Simulation summary

We ran PBEsol on a neutral Al vacancy (next to 3 As and 1 P) in Al3PAs2 (space group Imm2) (54-atom cell, from the pure elements) (remark: doubtful) and found that its formation enthalpy is 4.1 eV.

When CdI2-type rhodium ditelluride is calculated with PBE+D3(BJ), the DOS near E_F (about ±0.4 eV) is 0.508 states/eV per atom.

We ran PBE on ordered Si0.5Ge0.5(11-20) surface (space group P-6m2) (slab thickness 9.8 Å, H-passivated) and found that its E_vac − E_VBM is 4.6 eV.

We ran PBE+D4 on the (10-10) surface of wurtzite BP (space group P63mc) (16.5 Å film) (remark: doubtful: it includes the strain energy of another functional's geometry) and found that its γ_surf is 1.9 J/m^2.

When CdSnSeTe(11-20) surface (space group R3m) (8.5 Å thin film) is calculated with PBEsol, the γ_surf is 0.3 J/m^2.

When a germanium-for-aluminum substitution (next to 9 Al and 3 Ti) in Al10MoTi (space group R-3) (sublattice concentration 1/40) is calculated with r²SCAN, the substitution energy is 0.4 eV.

When MnNa2Cl4(010) surface (space group Pbam) (17.6 Å thin film) is calculated with PBEsol, the γ_surf is 0.3 J/m^2.

When a slab model of the (0001) surface of silica (roughly 7 Å in thickness, outermost O sites occupied by Se) is calculated with HSE06@PBE, the calculated lowest direct band-gap energy E_dir is 3.527 eV.

Measurements on ZnGa2Te4 (I-4) find a band gap of 1.35 eV (defect chalcopyrite, 298 K). When defect chalcopyrite zinc gallium telluride (space group I-4) is calculated with PBE0@PBE, the calculated max. energy gap near E_F is 2.342 eV and the calculated HOMO-LUMO gap is 2.342 eV.

In experiments on ZrC (Fm-3m), the volume is 12.98 Å³/atom (298 K, diffraction). When zirconium carbide (space group I4/mmm) is calculated with PBEsol, the average volume per atom is 13 Å³/atom.

When a neutral tellurium vacancy defect (site 5 of 5) in a sheet of Bi3SbSeTe5 (20 atoms per supercell) is calculated with HSE06@PBE (remark: doubtful), the EA is 4.4 eV.

As measured, ZrO2 (phase not stated) has an electron affinity of 2.07 eV. When zirconia(100) surface (space group P4_2/nmc) (9.1 Å thin film) is calculated with PBEsol, the EA is 2.3 eV.

We ran optB88-vdW on a 2D form of orthorhombic antimony selenide (2 layers thick) and found that its reciprocal of the direction-averaged inverse hole effective mass is 1.075 mₑ.

Measurements on ZnS (phase not stated) find an ionisation energy of 7.5 eV. When 15R-zinc sulfide(11-20) surface (7.7 Å thin film) is calculated with PBE, the E_vac − E_VBM is 6.2 eV.

We ran HSE06+D3(BJ) on Ga2InAl3As6 (space group P1) (remark: doubtful: it includes the strain energy of another functional's geometry) and found that its E_mix (ref. In2GaAs3 and Al2GaAs3, both Cc) is 3.638 meV/atom.

When an oxygen-for-fluorine substitution in CrCaF4 (space group I4/mcm) (sublattice concentration 1/16) is calculated with r²SCAN, the cell parameter a is 5.376 angstrom, the length of lattice vector c is 10.56 angstrom, the mean dopant–nearest-neighbour distance is 1.900 angstrom and the relative change in volume per atom is -2.316 %.